Calculated properties

| Formula | Space group | System | Theory | Remark | Cell volume per atom [Å³/atom] | experiment |
|---|---|---|---|---|---|---|
| L12 Pt3Mn | Pm-3m | antiferromagnetic order between adjacent (111) planes | PBE | - | 15.2 | Pt3Mn (Pm-3m): volume = 14.80 Å³/atom (diffraction) |
| BiAlSb2Te6 | R3m | biaxial ε∥ = +0.8%, (0001) plane | optB88-vdW | - | 33.5 | - |
| PtPdTeSe3 | Pc | - | rev-vdW-DF2 | - | 22.7 | - |
| HfSiO4 (hafnium(IV) silicate) | C2 | - | PBE | - | 20.3 | HfSiO4 (I41/amd): volume = 10.73 Å³/atom (diffraction) |
| InAlPSb | P3m1 | - | PBEsol | - | 27.1 | - |
| Mo3ReS8 | Imm2 | - | GFN1-xTB (tight binding) | doubtful: it relaxed to a cell whose proportions differ from the given one's by over 8% | 17.7 | - |
| SnGeSi4N8 | Pm | biaxial ε∥ = -1.5%, (001) plane | PBE | - | 11.7 | - |
| MgAg2Au | Fm-3m | - | PBEsol | - | 17.0 | - |
| Y2Ni12As7 | P-6 | biaxial ε∥ = +1%, (0001) plane | PBE | - | 14.1 | - |
| Ba2S3 | I41md | uniaxial strain ∥ [001]: +1.5% | SevenNet-0+D3(BJ) (machine-learned potential) | - | 28.6 | - |
| Cd5ZnS5Se | P31m | - | PBEsol+D3 | - | 23.8 | - |
| GaAlSb2 | P3m1 | - | PBEsol | - | 28.8 | - |
| IrMn | C2/m | - | PET-OMat-S (machine-learned potential) | - | 13.5 | IrMn (P4/mmm): volume = 13.53 Å³/atom (diffraction) |
| TeSeO6 | P6/mmm | - | LDA | - | 13.3 | - |
| h-boron nitride | - | uniaxial strain ∥ [1-100]: +1.5% | GFN1-xTB (tight binding) | - | 9.3 | unstrained BN (P63/mmc): volume = 9.04 Å³/atom (diffraction) |
| B2 NiTi | - | - | LAK | - | 13.9 | NiTi (P21/m): volume = 13.73 Å³/atom (diffraction) |
| CsMo2N6 | Fd-3m | at 7.5 GPa | PBE | - | 15.7 | - |
| Hf3SnS8 | P-3m1 | +1% biaxial strain in the (0001) plane | SevenNet-l3i5+D3(BJ) (machine-learned potential) | - | 22.1 | - |
| Ca2SrP2O8 | R-3m | uniaxial strain ∥ [0001]: +3.6% | PBEsol+D3(BJ) | - | 11.5 | - |
| 2H-SiGe | - | biaxial ε∥ = +2%, (0001) plane | PET-OMat-S (machine-learned potential) | - | 22.7 | - |
| GeSiO4 | Ima2 | at a pressure of 3 GPa | r2SCAN | - | 15.6 | - |
| TiMoSi4 | F222 | - | PBE | - | 13.9 | - |
| BaSrHf2O6 | R3m | - | revTPSS | doubtful | 14.2 | - |
| GeTeO4 | Cmmm | - | PBEsol | - | 11.8 | - |
| Ni | Fm-3m | spins ferromagnetic | PBE | - | 10.9 | Ni (Fm-3m): volume = 10.94 Å³/atom (diffraction) |
| Sn3PbGe4Si4 | Cm | uniaxial strain ∥ [010]: -0.5% | PBEsol | - | 25.7 | - |
| L12 TiPd3 | - | - | rSCAN | - | 14.8 | volume = 13.94 Å³/atom (diffraction) |
| MgZn4O5 | R3m | -0.75% biaxial strain in the (0001) plane | PBE | - | 12.2 | - |
| Zr2Se3Te | Cm | biaxial ε∥ = -0.5%, (100) plane | LDA | - | 25.0 | - |
| CdHgTe2 | P3m1 | - | PBEsol+D3(BJ) | - | 33.5 | - |
| PdNi2Sn | Fm-3m | - | SevenNet-l3i5 (machine-learned potential) | - | 14.2 | - |
| TaW3Mo2N6 | P3m1 | biaxial ε∥ = -1.6%, (0001) plane | r2SCAN | - | 10.1 | - |